DFT results

| compound | space group | system | functional | result | measured |
|---|---|---|---|---|---|
| rhombohedral Y2LaMg9 | R-3m, #166 | - | DFT-r2SCAN | lattice constant a 6.074 Å; lattice constant c 29.48 Å | - |
| orthorhombic Ru2LaGeN | Cmcm, #63 | - | DFT-r2SCAN | lattice constant a 3.958 Å; lattice constant b 11.32 Å; lattice constant c 7.270 Å | - |
| orthorhombic Co2Sc2Si | Immm, #71 | - | DFT-r2SCAN | lattice constant a 3.756 Å; lattice constant b 5.099 Å; lattice constant c 7.827 Å; density 5.226 g/cm³; mean distance to the nearest neighbour 2.466 Å; shortest distance between two atoms 2.309 Å | - |
| trigonal Sn2Al3RhLa3 | P31m, #157 | Sb_Sn center, sublattice concentration 1/6 | DFT-r2SCAN | lattice constant a 7.547 Å; lattice constant c 4.529 Å; mean distance from the doped site to its 9 nearest neighbours 3.219 Å; change in volume per atom 0.196 % | - |
| monoclinic Al2Ga3P2As3 | Cm, #8 | Pb_Al center (site 2 of 2), sublattice concentration 1/6 | DFT-r2SCAN | lattice constant a 13.22 Å; lattice constant b 3.981 Å; lattice constant c 9.797 Å; mean distance from the doped site to its 4 nearest neighbours 2.725 Å; change in volume per atom 2.877 % | - |
| tetragonal Cr2WTiN2 | P4mm, #99 | - | DFT-r2SCAN | lattice constant a 2.939 Å; lattice constant c 7.216 Å; density 9.686 g/cm³; mean distance to the nearest neighbour 2.040 Å; shortest distance between two atoms 1.995 Å | - |
| tetragonal CuZr4Se4S4 | I-4m2, #119 | P_S center, sublattice concentration 1/8 | DFT-r2SCAN | lattice constant a 7.488 Å; lattice constant c 10.58 Å; mean distance from the doped site to its nearest neighbour 2.276 Å; change in volume per atom 0.768 % | - |
| monoclinic Zr4MgSe8 | C2/m, #12 | S_Se center (site 1 of 3), sublattice concentration 1/16 | DFT-r2SCAN | lattice constant a 12.99 Å; lattice constant b 7.528 Å; lattice constant c 9.097 Å; mean distance from the doped site to its 4 nearest neighbours 2.621 Å; change in volume per atom -0.845 % | - |
| rhombohedral Cu3K3P2 | R-3m, #166 | - | DFT-r2SCAN | lattice constant a 5.673 Å; lattice constant c 19.93 Å | a = 5.72, c = 19.93 Å (diffraction) |
| tetragonal AlNi2O4 | I41/amd, #141 | Co_Al center, sublattice concentration 1/4 | DFT-r2SCAN | lattice constant a 5.752 Å; lattice constant c 8.039 Å; mean distance from the doped site to its 4 nearest neighbours 1.919 Å; change in volume per atom 0.425 % | - |
| AlPO4 | Cmcm | As substituting for P, 1 in 8 | DFT-r2SCAN | lattice constant a 5.137 Å; lattice constant b 7.600 Å; lattice constant c 5.999 Å; mean distance from the doped site to its 4 nearest neighbours 1.674 Å; change in volume per atom 1.038 % | - |
| orthorhombic PtCaAs | Pmc21, #26 | Ba_Ca center (next to 4 As and 6 Pt), sublattice concentration 1/8 | DFT-r2SCAN | lattice constant a 4.488 Å; lattice constant b 8.652 Å; lattice constant c 6.765 Å; mean distance from the doped site to its 10 nearest neighbours 3.288 Å; change in volume per atom 2.766 % | - |
| Cu2ZnSnSe4 | I-42m | Ti substituting for Sn, 1 in 5 | DFT-r2SCAN | lattice constant a 5.675 Å; lattice constant c 11.35 Å; mean distance from the doped site to its 4 nearest neighbours 2.433 Å; change in volume per atom -1.079 % | - |
| CrRh2Se4 | P-1 | - | DFT-r2SCAN | lattice constant a 3.669 Å; lattice constant b 6.510 Å; lattice constant c 6.695 Å | - |
| monoclinic MoMgF6 | C2/m, #12 | - | r2SCAN+D3(BJ) | lattice constant a 5.008 Å; lattice constant b 8.227 Å; lattice constant c 5.009 Å | - |
| hexagonal ScSH | P-6m2, #187 | Zr_Sc center, sublattice concentration 1/8 | DFT-r2SCAN | lattice constant a 3.509 Å; lattice constant c 3.522 Å; mean distance from the doped site to its 3 nearest neighbours 1.996 Å; change in volume per atom 0.492 % | - |